When LiSb3Te2 (P-3m1, no. 164) is calculated with DFT (PBEsol), the net spin moment is 0.00 μB/atom.
We ran HSE06 hybrid DFT on lambda-praseodymium orthoborate and found that its formation energy from the elements is -3.15 eV atom⁻¹.
We ran r2SCAN meta-GGA on Fe3Co9Si4 (I4/mmm, no. 139) and found that its formation energy from the elements is -0.38 eV atom⁻¹.
When Ti5C4H (I4/m, no. 87) is calculated with r2SCAN meta-GGA, the density ρ is 4.71 g/cm³, the signed distance to the hull of all other phases (positive above) is 30 meV/atom, the cohesive energy is 6.55 eV atom⁻¹ and the N(EF) is 0.42 per eV per atom.
When Mg3ZnSi3As6Te (R3, no. 146) is calculated with r2SCANh, the volume per atom is 23.9 Å³ per atom.
When wurtzite aluminium nitride (temperature: 300, grain: 20) is calculated with Boltzmann equation in r2SCAN+rVV10, the κl,avg (300 K, phonon BTE, r2SCAN) is 346.42 W m⁻¹ K⁻¹, the lattice contribution to the thermal conductivity along the least conducting axis at 300 K, calculated by solving the BTE with the r²SCAN functional is 320.46 W m⁻¹ K⁻¹, the ratio of maximum to minimum directional lattice thermal conductivity at 300 K from the Boltzmann transport equation with the r2SCAN functional is 1.12, the mean phonon Γ/ω at 300 K (r2SCAN BTE) is 0.19 %, the wave-like tunneling fraction of the lattice thermal conductivity at 300 K from the Boltzmann transport equation with r2SCAN is 0.03 % and the direction-averaged lattice thermal conductivity κL for 20 nm grains at 300 K from dispersion-corrected r2SCAN is 36.8 W m⁻¹ K⁻¹. In the lab, it shows a thermal conductivity of 170 W/(m K) (manufacturer's data).
When AgInS2 (AIS) (R-3m, no. 166) is calculated with r2SCAN+rVV10, the volume per atom is 23.6 Å³ per atom. Experimentally, it has a volume of 19.76 Å³/atom (diffraction).
We ran r2SCAN meta-GGA on ScTi2B2N2 (P6_3/mmc, no. 194) and found that its calculated bandgap is 0.00 eV.
We ran r2SCAN meta-GGA on Ta2Nb6B(111) (Cmcm, no. 63) and found that its WF is 4.56 eV.
We ran r2SCAN meta-GGA on monoclinic NaSbS2 (C2/c) and found that its bulk elastic modulus is 26 GPa.
We ran r2SCAN meta-GGA on LiCuAs2 (Pna2_1, no. 33) (temperature: 300) and found that its LTC in the direction of easiest heat flow at 300 K from the phonon Boltzmann equation at the r2SCAN level is 3.99 W m⁻¹ K⁻¹, its average lattice thermal conductivity κL at 300 K without isotope scattering (Boltzmann transport equation, r2SCAN) is 3.65 W m⁻¹ K⁻¹, its proportion of heat-carrying phonon scattering due to four-phonon interactions in an r2SCAN BTE calculation at 300 K is 7.5 %, its thermal-conductivity-weighted median phonon mean free path at 300 K from r2SCAN BTE calculations is 55.0 nm, its lattice thermal conductivity along the a axis at 300 K from the Boltzmann transport equation with r2SCAN is 3.30 W m⁻¹ K⁻¹ and its component of the lattice thermal conductivity tensor along b at 300 K (DFT-r2SCAN, BTE) is 3.61 W m⁻¹ K⁻¹.
When Re4Al7Ge (P4mm, no. 99) is calculated with r2SCAN meta-GGA, the shear modulus is 72 GPa and the tensile modulus is 191 GPa.
We ran r2SCAN meta-GGA on the (111) surface of MgAgSb (F-43m) (remark: may be polar) and found that its surface energy per unit area is 0.41 J/m2.
When ScSb3Te6 (C2/m, no. 12) is calculated with HSE06+D3, the net spin moment is 0.00 μB/atom.
When Fe9Ga2Ge3Te8 (P-6m2) is calculated with r2SCAN meta-GGA, the density ρ is 6.35 g/cm³, the signed distance to the hull of all other phases (positive above) is 32 meV/atom, the cohesive energy is 3.66 eV atom⁻¹ and the N(EF) is 0.36 per eV per atom.
We ran r2SCAN meta-GGA on Ti2VMn5Co4Ge4 (P-42m, no. 111) and found that its density ρ is 8.20 g/cm³, its signed distance to the hull of all other phases (positive above) is 171 meV/atom, its cohesive energy is 4.27 eV atom⁻¹ and its N(EF) is 0.26 per eV per atom.
When InSbTe3 (R3m, no. 160) is calculated with HSE06, on the structure from r2SCAN+rVV10, of the electrons alone, at long wavelengths, the birefringence Δn calculated with HSE06 is 0.563 and the refractive index n (HSE06) is 3.730.
We ran DFT (PBEsol) on LiMg6B2 (P3m1) and found that its calculated bandgap is 0.00 eV.
We ran r2SCAN meta-GGA on Cu2ZnGeTeS3 (Cm) and found that its LTC in the direction of easiest heat flow at 300 K from the phonon Boltzmann equation at the r2SCAN level is 7.29 W m⁻¹ K⁻¹.
We ran r2SCAN meta-GGA on CsTlZrTe3(010) (P2_1/c, no. 14) and found that its surface energy per unit area is 0.14 J/m2.
When Hf2Ti3NbC2N4 (P-3m1) is calculated with DFT (PBEsol), the density ρ is 8.92 g/cm³, the signed distance to the hull of all other phases (positive above) is 46 meV/atom and the N(EF) is 0.35 per eV per atom.
When BaGe2Te5 (R32, no. 155) is calculated with r2SCAN+rVV10, the formation energy from the elements is -0.52 eV atom⁻¹.
We ran r2SCAN meta-GGA on TaFe2Ru9Ga2Al4(010) (P-1, no. 2) and found that its WF is 4.29 eV.
When the (010) surface of NiCrO4 (Cmcm) is calculated with r2SCAN meta-GGA, the surface energy per unit area is 0.77 J/m2.